First-principles data

Q: What does DFT (PBE) give for rhombohedral PbMnSTe [R3m, no. 160] (remark: not the ground state)?
A: The cell volume per atom is 26 A^3/atom.

Task: estimate the PET-MAD-S 1.6 (machine-learned potential) result for hexagonal SnPtLu [P-62m, no. 189] (+2% (0001) biaxial strain).
Answer: cell volume per atom 21 A^3/atom

Q: What does MACE-MPA-0 (machine-learned potential) give for trigonal Zn3Cd2MgO6 [P3m1, no. 156] (+2% (0001) biaxial strain)?
A: The cell volume per atom is 14 A^3/atom.

Q: What does MACE-MPA-0 (machine-learned potential) give for K3TaNb2O9 [P4mm] (+1% uniaxial strain along [110])?
A: The cell volume per atom is 14 A^3/atom.

Task: estimate the SevenNet-l3i5 (machine-learned potential) result for Nb3TiO8 [C2/m].
Answer: cell volume per atom 12 A^3/atom

Q: What does DFT (PBEsol) give for tetragonal Zn3STe2 [I4/mmm, no. 139]?
A: The cell volume per atom is 21 A^3/atom.

Q: What does PET-OMAD-S (machine-learned potential) give for hexagonal Au2Sr [P6/mmm, no. 191] (-1.5% (0001) biaxial strain)?
A: The cell volume per atom is 24 A^3/atom.
Experiment gives unstrained Au2Sr (Imma) a volume of 24.15 Å³/atom (diffraction).

Q: What does SCAN give for tetragonal Rh2YSi2 [I4/mmm, no. 139]?
A: The cell volume per atom is 16 A^3/atom.

Q: What does DFT (PBE) give for tetragonal ordered Sn0.25Si0.75O2 [P-4m2, no. 115] (under 6 GPa)?
A: The cell volume per atom is 19 A^3/atom.

Q: What does DFT (PBE) give for NaYZr2O6 [Amm2] (started as Cm)?
A: The cell volume per atom is 14 A^3/atom.

Task: estimate the PET-OMAD-S (machine-learned potential) result for rhombohedral Cu3KO2 [R-3m, no. 166] (under 2.5 GPa).
Answer: cell volume per atom 16 A^3/atom

Task: estimate the MACE-MPA-0 (machine-learned potential) result for hexagonal Al3V2Hf3 [P63/mcm, no. 193].
Answer: cell volume per atom 17 A^3/atom

Q: What does DFT-LDA give for trigonal AlInScN3 [P3m1, no. 156] (-1.5% [1-100] uniaxial strain)?
A: The cell volume per atom is 10 A^3/atom.

Task: estimate the MS2 result for B2 AlSc.
Answer: cell volume per atom 19 A^3/atom

Q: What does GFN1-xTB (tight binding) give for B2NP [Cm] (+1.2% uniaxial strain along [001])?
A: The cell volume per atom is 10 A^3/atom.

Task: estimate the DFT-LDA result for ZnSnO2 [P4mm].
Answer: cell volume per atom 16 A^3/atom

Task: estimate the DFT (PBE) result for tetragonal Al4Ga4Ni4Y [I4/mmm, no. 139].
Answer: cell volume per atom 14 A^3/atom

Q: What does PBE+U give for trigonal GaFeNaF6 [P321, no. 150]?
A: The cell volume per atom is 13 A^3/atom.

Task: estimate the PET-OMat-S (machine-learned potential) result for trigonal PtSiCSn [P3m1, no. 156].
Answer: cell volume per atom 17 A^3/atom

Task: estimate the PET-OMat-S (machine-learned potential) result for hexagonal Al3Mn6ZrAs3 [P-6m2, no. 187] (+3% (0001) biaxial strain).
Answer: cell volume per atom 15 A^3/atom

Q: What does PET-OMat-S (machine-learned potential) give for tetragonal ScMnLa2O6 [P4/mmm, no. 123] (under 3 GPa)?
A: The cell volume per atom is 13 A^3/atom.

Q: What does rigid-ion Morse (force field) give for cubic perovskite ZrCaO3 (under 6 GPa)?
A: The cell volume per atom is 14 A^3/atom.
Experimentally, ZrCaO3 (Pm-3m) at ambient pressure has a volume of 12.99 Å³/atom (diffraction).

Task: estimate the DFT (PBE) result for orthorhombic InCsSeTe [Fmmm, no. 69].
Answer: cell volume per atom 39 A^3/atom

Task: estimate the MACE-MPA-0 (machine-learned potential) result for tetragonal NbLi3O8 [I-42m, no. 121].
Answer: cell volume per atom 11 A^3/atom

Q: What does DFT (PBEsol) give for hexagonal ordered Cd0.5Mg0.5 [P-6m2, no. 187]?
A: The cell volume per atom is 21 A^3/atom.
In experiments on Cd0.5Mg0.5 (Pmma), the volume is 21.31 Å³/atom (diffraction).

Task: estimate the DFT (PBE) result for hexagonal MoZrN2 [P-6m2, no. 187].
Answer: cell volume per atom 11 A^3/atom

Q: What does DFT (PBEsol) give for hexagonal Al6Ru4EuLa [P6/mmm, no. 191]?
A: The cell volume per atom is 17 A^3/atom.

Q: What does DFT (PBE) give for rhombohedral Be3Cd4SeTe6 [R3m, no. 160]?
A: The cell volume per atom is 29 A^3/atom.

Q: What does DFT-LDA give for protoenstatite (MgSiO3) (-2.4% (001) biaxial strain)?
A: The cell volume per atom is 10 A^3/atom.
As measured, unstrained MgSiO3 (Pbcn) has a volume of 10.75 Å³/atom (diffraction).

Q: What does DFT (PBEsol) give for TiTaNbCo9 [P4mm] (+3% biaxial strain in the (110) plane)?
A: The cell volume per atom is 12 A^3/atom.

Q: What does PET-OMAD-S (machine-learned potential) give for hexagonal ordered Si0.5Sn0.5 [P63/mmc, no. 194]?
A: The cell volume per atom is 27 A^3/atom.

Q: What does DFT (PBEsol) give for cubic ReTiPb2O6 [Fm-3m, no. 225]?
A: The cell volume per atom is 12 A^3/atom.